Computed values

Formula; Symmetry; Functional; Ce³⁺ 4f→5d_1 excitation energy [eV]; Ce³⁺ 5d → 4f emission band position [eV]
BaBeO2 (barium beryllium oxide); Cmce, orthorhombic; PBEsol ΔSCF, scaled to measurement; 3.48; 2.93